MnNi3O4 (P2/m); DFT-PBEsol; net magnetic moment μ: 0.00 μB/atom
NiPtCoFe (Pmmm, no. 47), under biaxial strain of +2% in the (001) plane; DFT-PBEsol; net magnetic moment μ: 1.40 μB/atom; vs expt.: unstrained Fe0.25Co0.25Ni0.25Pt0.25 (alloy, Fm-3m): saturation moment per atom = 1.464 μB (magnetization isotherm at 50 K)
Mg2NiRhO5 (Cc); DFT-r2SCAN; net magnetic moment μ: 0.33 μB/atom
Ni8CoFe2Mn (Pmm2, no. 25), +2.4% uniaxial strain parallel to [010]; DFT (LDA); net magnetic moment μ: 1.29 μB/atom